Li2NCl [P-6m2] was studied in GGA-PBE, where its mean atomic volume equals 13.2 Å^3/atom.
rhombohedral Pb2ZrTiO6 (PZT 50/50) [#160] (biaxial ε_∥ = +1%, (0001) plane) was studied in GGA-PBE, where its mean atomic volume equals 14.1 Å^3/atom.
Within HSE06@PBE, orthorhombic NaZnHBr2 [#47] (at the lattice parameters of NaZnHCl2) is found to have a calculated energy band gap of 2.43 eV.
Within HSE06@PBE, tetragonal TeCl2 (tellurium dichloride) [#136] is found to have a calculated direct band gap of 1.749 eV.
tetragonal barium lead tin fluoride (Ba2PbSnF8) [#99] was studied in LDA, where its ΔE_f equals -3.38 eV atom⁻¹.
Within GGA-PBEsol, orthorhombic lanthanum gallium aluminum arsenide (La2GaAl2As) [#44] (under biaxial strain of +2.4% in the (001) plane, other dimensions fixed) is found to have a mean distance to the closest neighbouring atom of 2.744 Å, a minimum first-shell distance around As of 2.492 Å and a maximum distance from As to its first-shell neighbors of 2.552 Å.
Within MACE-MPA-0 (machine-learned potential), orthorhombic intermetallic Fe2PtNi [#47] (biaxial ε_∥ = -1.6%, (010) plane) is found to have a strain energy per atom of 4.358 meV per atom and a mean in-plane normal stress in the tension-positive convention of -3.507 GPa.
orthorhombic Zr2SiN4 [#74] was studied in GGA-PBEsol, where its crystallographic density D_x equals 5.409 g/cm^3, its mean distance to the closest neighbouring atom equals 2.000 Å, its length of lattice vector a equals 5.861 Å, its lattice parameter b equals 6.322 Å, its c-axis length equals 8.835 Å and its average distance from the Zr site to its first coordination shell equals 2.133 Å.
Within rev-vdW-DF2, rhombohedral GeBiGaTe4 [#160] (biaxial ε_∥ = -1%, (0001) plane) is found to have a calculated energy band gap of 0.00 eV.
rhombohedral vanadium aluminum oxide (VAlO3) [#155] (biaxial ε_∥ = +1.5%, (0001) plane) was studied in SCAN, where its near-E_F spin polarization equals 100 % and its largest local spin magnetic moment μ_spin equals 1.863 μ_B.
monoclinic calcium tin cadmium oxide (CaSn2CdO4) [#6] was studied in GGA-PBE, where its calculated energy band gap equals 1.07 eV.
Within MACE-MPA-0 (machine-learned potential), NbO2 [Pbca] (-1% biaxial strain in the (001) plane) is found to have a mean atomic volume of 11.2 Å^3/atom. In experiments on unstrained NbO2 (I41/a), the volume is 11.68 Å³/atom (diffraction).
Within r²SCAN, ThZn4C4 [I4/m] is found to have a calculated energy band gap of 0.00 eV.
tetragonal Rb2Mg2SbBi [#99] was studied in GW (G₀W₀@PBE), where its calculated energy band gap equals 0.97 eV.
FeCr2O4 [Fd-3m] (-1% uniaxial strain along [110]) was studied in GGA-PBEsol (remark: doubtful), where its average DOS within approximately ±0.4 eV of the Fermi level equals 0.452 states/eV per atom and its near-E_F spin polarization equals 85.01 %.
Within MACE-MPA-0 (machine-learned potential), orthorhombic HfSiO4 (hafnium silicate) [#69] is found to have a ΔE_f of -3.15 eV atom⁻¹. Experiment gives HfSiO4 (hafnon (zircon structure), I41/amd) a formation enthalpy of -2050.6 kJ/mol, or -3.5422 eV/atom (298 K, drop solution calorimetry).